DFT (LDA) predicts that PbMg2Cl6 (space group P-31m) (+3.38% shear strain between [1-100] and [11-20]) has a computed band gap of 4.02 eV. SCAN gives L12 YPt3 (space group Pm-3m) a density of states within about 0.2 eV of the Fermi level of 0.658 states/eV per atom and a mean Fermi velocity of 4.384 10⁵ m/s. DFT-HSE06 predicts that Ba₂CaSb₂ (space group P-3m1) has a mean electron mass of 0.39 electron masses. DFT-PBEsol predicts that ordered TiFeIrAl₀.₅Ga₀.₅ (space group P-4m2) has an elastic constant C44 of 131.8 GPa, a Poisson's ratio (Hill average) of 0.275, a longitudinal speed of sound in a polycrystal of 6.033 km/s, a transverse speed of sound in a polycrystal of 3.360 km/s and an elastic Debye temperature of 473.9 K. DFT-PBEsol predicts that NiPtF₆ (space group P312) (remark: doubtful) has a hole mass (harmonic mean over directions) of 6.038 m_e. DFT-PBEsol gives Sc₃BiO₇ (space group Cmcm) a hole mass (harmonic mean over directions) of 1.352 m_e. mBJ gives ordered Cd₀.₇₅Hg₀.₂₅S (space group R3m) a computed smallest direct gap of 1.730 eV. HSE12s gives OsSe₂Br₁₂ (space group C2/m) a largest spin moment on one atom of 1.505 μB. PET-MAD-S 1.6 (machine-learned potential) predicts that PtPdSb₄ (space group Fd-3m) has a highest zone-centre vibration of the computed cell of 131.0 cm⁻¹ and an energy relative to the P4/mmm order of -0.200 meV/atom. DFT-HSE06 predicts that SrPbW₂O₈ (space group I-4) has a computed band gap of 4.91 eV. DFT-PBEsol predicts that HfNiC₂ (space group P4/nmm) has a lowest optical phonon at the zone centre (negative if imaginary) of 95.95 cm⁻¹. DFT-HSE06 predicts that α-AgGaO₂ (space group R-3m) ((0001) biaxial strain, ε = +1.5%) has a volume of 12.4 Å³ per atom. As measured, unstrained AgGaO2 (Pna21) has a volume of 13.59 Å³/atom (293 K, diffraction). DFT-r2SCAN predicts that Ca₄BiTe₂Br (space group Cccm) has a volume of 32.4 Å³ per atom. PET-MAD-S 1.6 (machine-learned potential) predicts that HfZrB2 (space group P4/mmm) (remark: without LO-TO splitting) has a top optical phonon of 476 cm⁻¹. PET-MAD-S 1.6 (machine-learned potential) gives Ti₃MoSi₄ (space group Pmmm) a volume of 14.4 Å³ per atom. DFT-PBEsol gives Fe₄SnC₂Se (space group P-6m2) (at the lattice parameters of V₄SnC₂Se) a computed band gap of 0.00 eV. SevenNet-0 (machine-learned potential) gives Ti₇Te (space group Fm-3m) (under an applied pressure of 9 GPa) a volume of 16.5 Å³ per atom. MACE-MPA-0 (machine-learned potential) predicts that YNbN₂ (space group P3m1) (P3m1 ordered phase, 12% dissimilar pairs) has a volume of 12.5 Å³ per atom. DFT-PBEsol predicts that CaMnPH (space group P6₃mc) (at the lattice parameters of CaZnPH) has a net moment of 1.00 μB per atom. DFT-PBEsol predicts that W₅Mo₇ (space group P2/m) ((001) plane strained biaxially by +2%, remaining dimensions unchanged) (remark: doubtful) has a refractive index at 589 nm of 4.200. DFT-PBEsol predicts that ZrSiO4 (space group Cmmm) has a hole mass (harmonic mean over directions) of 1.683 m_e. mBEEF gives FeTi₂Si₂ (space group C2/m) a reflectance at 589 nm of 52.30 %, a refractive index at 589 nm of 3.384, an extinction coefficient at 589 nm of 3.026, a refractive index at 193 nm of 2.032 and an extinction coefficient at 193 nm of 2.046. PET-OMat-S (machine-learned potential) gives Nb₂Co₃Sn₂ (space group R3m) a shear modulus (Hill average) of 42.72 GPa, a Young's modulus (Hill average) of 117.9 GPa, an elastic constant C11 of 225.5 GPa, an elastic constant C12 of 146.8 GPa, an elastic constant C13 of 120.7 GPa and an elastic constant C33 of 246.3 GPa. DFT-PBEsol gives Mn₂AlGaN (space group P4/mmm) a Poisson's ratio (Hill average) of 0.311, a longitudinal speed of sound in a polycrystal of 5.478 km/s, a transverse speed of sound in a polycrystal of 2.872 km/s and an elastic Debye temperature of 423.1 K. MVS gives Ti₅MoFe₆ (space group Immm) (remark: doubtful) a density of states within about 0.4 eV of the Fermi level of 0.771 states/eV per atom, a spin polarisation near the Fermi level of 10.89 % and a largest spin moment on one atom of 1.932 μB. DFT-r2SCAN gives ordered MgS₀.₅Se₀.₅ (space group I-42d) a computed smallest direct gap of 3.643 eV. MACE-MPA-0 (machine-learned potential) gives Ta₄Ni₃ (space group P6/mmm) a volume of 14.9 Å³ per atom. SOGGA gives Mn₂CoSi (space group F-43m) a density of states within about 0.2 eV of the Fermi level of 0.768 states/eV per atom, a mean Fermi velocity of 1.378 10⁵ m/s, a spin polarisation near the Fermi level of 97.40 % and a largest spin moment on one atom of 2.483 μB. AM05 predicts that MgTi₃Ru₄ (space group R-3m) (remark: doubtful: it includes the strain energy of another functional's geometry) has an energy of formation of -0.51 eV per atom. HSEsol gives Sr4Sb2O (space group I4mm) a computed smallest direct gap of 1.609 eV. WC gives CsCl-type RhIn (space group Pm-3m) ((001) biaxial strain, ε = +1.5%) a computed band gap of 0.00 eV. DFT-PBEsol predicts that 21R-SiC (space group R3m) (under an applied pressure of 8 GPa) has a mean electron mass of 0.49 electron masses. When SiC (alpha, wurtzite, P63mc) at ambient pressure is measured, the electron mass is 0.6 m_e (300 K).